First-principles data

We ran r²SCAN on ZnZrN2 (Pna21) and found that its volume per atom is 13.6 Å³/atom.
We ran r²SCAN on Hf₂NZn (Cmcm) and found that its volume per atom is 14.9 Å³/atom.
We ran HSE06+D3 on HgSSeZn (R3m) and found that its volume per atom is 23.5 Å³/atom.
We ran r²SCAN on Pt2AlO6 (P42/mnm) and found that its volume per atom is 10.2 Å³/atom.
When AlO₅Ti₂ (Cmcm) (no spin) is calculated with r²SCAN, the volume per atom is 10.8 Å³/atom.
We ran r2SCAN+U on FeO₄P (Imma) and found that its volume per atom is 12.3 Å³/atom. Experiment gives FeO4P (P3121) a volume of 13.94 Å³/atom (diffraction).
When CsMgO₄P (Pnma) is calculated with r²SCAN, the volume per atom is 17.1 Å³/atom. In the lab, CsMgO4P (Pnma) shows a volume of 17.02 Å³/atom (293 K, diffraction).
We ran r²SCAN on Ga₂ZnZr (P4/mmm) and found that its volume per atom is 16.5 Å³/atom.
We ran r²SCAN on Cr₄K₂O₁₃ (Pc) and found that its volume per atom is 15.8 Å³/atom. In experiments on it, the volume is 15.71 Å³/atom (173 K, diffraction).
We ran r2SCAN+rVV10 on parkerite-type Bi₂Pd₃Se₂ and found that its volume per atom is 21.8 Å³/atom.
We ran r2SCANh on LaLiO₈W₂ (P1̄) and found that its volume per atom is 13.3 Å³/atom.
We ran r2SCAN+rVV10 on K2WSe4 (Pnma) and found that its volume per atom is 30.8 Å³/atom.
When Heusler Co2TiAl (Fm-3m) is calculated with r²SCAN, the volume per atom is 12.3 Å³/atom.
We ran r²SCAN on Ga₃Sc₂Zn₃ (Pmmm) and found that its volume per atom is 16.5 Å³/atom.
When CeGaO₆Sb (P312) is calculated with r²SCAN, the volume per atom is 12.5 Å³/atom.
We ran r2SCAN+rVV10 on NiAs-type MgS and found that its volume per atom is 17.6 Å³/atom. Measurements on MgS (Fm-3m) find a volume of 17.61 Å³/atom (diffraction).
When ScNiSi (Pnma) is calculated with r²SCAN, the volume per atom is 14.7 Å³/atom. In the lab, ScNiSi (Pnma) shows a volume of 14.81 Å³/atom (diffraction).
When C₃Hf₂V₂ (C2/m) is calculated with r²SCAN, the volume per atom is 12.1 Å³/atom.
When MnCoGa (I4mm) (no spin) is calculated with r²SCAN, the volume per atom is 11.3 Å³/atom.
We ran r²SCAN on AuGaZn (F4̄3m) and found that its volume per atom is 18.4 Å³/atom.
We ran r2SCAN+rVV10 on corundum-type In₂O₃ and found that its volume per atom is 12.6 Å³/atom. Experiment gives In2O3 (R-3c) a volume of 12.61 Å³/atom (diffraction).
When cubic GeTe (Fm-3m) is calculated with r2SCAN+rVV10, the volume per atom is 26.3 Å³/atom. When GeTe (Fm-3m) is measured, the volume is 26.81 Å³/atom (diffraction).
We ran HSE06+D3 on cinnabar-type HgSe (P3221) and found that its volume per atom is 25.0 Å³/atom. Experiment gives HgSe (F-43m) a volume of 28.07 Å³/atom (diffraction).
When B₂InO₆Sc (R3̄) is calculated with r²SCAN, the volume per atom is 10.2 Å³/atom.
We ran r2SCAN+rVV10 on AsNbO₈Sb₂ (Pc) (no spin) and found that its volume per atom is 12.3 Å³/atom.
When Ge₄Mn₄Zr₃ (Immm) is calculated with r²SCAN, the volume per atom is 16.7 Å³/atom.
When double perovskite Ba₂CaO₆Te is calculated with r²SCAN, the volume per atom is 14.8 Å³/atom.
When quadruple perovskite Cu₃LaO₁₂Ru₄ is calculated with r²SCAN, the volume per atom is 10.4 Å³/atom.
We ran r²SCAN on MgNaSn (Imm2) and found that its volume per atom is 26.5 Å³/atom.
When Si₂Zr (Fddd) is calculated with r²SCAN, the volume per atom is 16.6 Å³/atom. As measured, Si2Zr (Cmcm) has a volume of 16.71 Å³/atom (diffraction).
When In6Se7 (P21/m) is calculated with r2SCAN+rVV10, the volume per atom is 25.7 Å³/atom. Measurements on In6Se7 (P21) find a volume of 25.55 Å³/atom (diffraction).
We ran rev-vdW-DF2 on Mo₃N₂ (R3̄m) and found that its volume per atom is 11.2 Å³/atom.